crystal  space group  case  method  remark  theoretical E_gap [eV]  measured
dimagnesium silicate (Mg2SiO4)  Fd-3m  +1% uniaxial strain along [001]  PBEsol  -  4.86  unstrained Mg2SiO4 (forsterite, Pnma): band gap = 7.8 eV
B1 strontium monotelluride  -  -1% uniaxial strain along [111]  PBE0@PBE  -  3.16  unstrained SrTe (Fm-3m): smallest direct gap = 3.6 eV (optical spectroscopy)
GeSSe  -  freestanding sheet  HSE06  -  0.76  -
Sr2BN2Cl  R-3m  -  PBE  -  2.49  -
potassium magnesium chromium fluoride K2MgCrF6  I4/mmm  at 5 GPa  PBE0  -  4.99  -
cubic caesium lead bromide  -  -  PBE  -  1.54  -
Mg3PH3  Pm-3m  -  PBEsol  -  2.20  -
hafnium(IV) silicate (HfSiO4)  I41md  at 10 GPa  HSE06@PBE  -  5.39  HfSiO4 (amorphous) at ambient pressure: band gap = 6.0 eV
tantalum niobium phosphide TaNbP2  Imm2  +1.5% uniaxial strain along [010]  HSEsol  doubtful: the step to a band edge, which was taken from another method's bands, may not hold here  0.00  -
RbSbF6  R-3  +2.4% biaxial strain in the (10-10) plane, other dimensions held  PBE0@PBE  -  8.23  -
Ta4NbC5  R-3m  -  WC  -  0.00  -
Fe3Sn  Fm-3m  -  PW91  -  0.00  -
Ti6C5N  P-3m1  on the lattice of Zr6C5N  PW91  -  0.00  -
indium gallium phosphide In3GaP4  R3m  -  LDA  -  0.38  In0.75Ga0.25P (P63mc): band gap = 1.6 eV (nanostructure, 10 K, photoluminescence assigned to band-to-band emission)
calcium magnesium telluride CaMgTe2  P3m1  +2.4% biaxial strain in the (0001) plane  PBE0@PBE  -  3.49  -
Mg2SSe  P3m1  -  HSE06@PBE  -  3.68  -
Hf5AlSiC3  R3m  -  AM05  -  0.00  -
rubidium cadmium arsenide Rb5Cd2As3  I4/mmm  on the lattice of Cs5Cd2As3  MS2  -  0.00  -
PbAl2HfO6  P4/mmm  -  HSE06@PBE  -  3.50  -
Co3NiCu2  Cm  +1% uniaxial strain along [010]  RPBE  -  0.00  -
lanthanum yttrium aluminum oxide LaYAl2O6  P4/mmm  at 2.5 GPa  PBE  -  3.16  -
24R-carborundum  R3m  +2.4% biaxial strain in the (10-10) plane, other dimensions held  GFN1-xTB (tight binding)  -  2.01  unstrained SiC (24-layer polytype, R3m): band gap = 2.73 eV (optical)
tungsten molybdenum silicide WMo2Si6  C222  +1.6% uniaxial strain along [010]  TPSS  -  0.00  -
Tl2ClI  Amm2  -4.5% uniaxial strain along [100]  HSE06  -  2.25  -
silver copper oxide Ag3Cu5O4  Cm  -  HSE06+D3(BJ)  -  1.42  -
W3NbS7Se  P3m1  +2% biaxial strain in the (0001) plane, other dimensions held  GFN1-xTB (tight binding)  -  0.00  -
BaSrTiSnO6  Pmmm  at 2.5 GPa  r2SCAN  -  3.22  -
quartz (silicon(IV) oxide)  P3121  -  HSE06@PBE  -  7.53  band gap = 9.0 eV (quartz, approximate)
anatase-type zirconium(IV) oxide  I41/amd  -  PBEsol  -  3.82  ZrO2 (phase not stated): band gap = 5.8 eV (indirect)
W3Ta4 intermetallic  R3m  -  PBEsol  -  0.00  -
TaSbO5  Amm2  -  HSE03  -  2.67  -
gallium aluminum oxide GaAlO3  R-3  -  PBEsol+D3  -  3.96  GaAlO3 (alloy, R-3c): band gap = 6.45 eV (film, XPS energy-loss onset)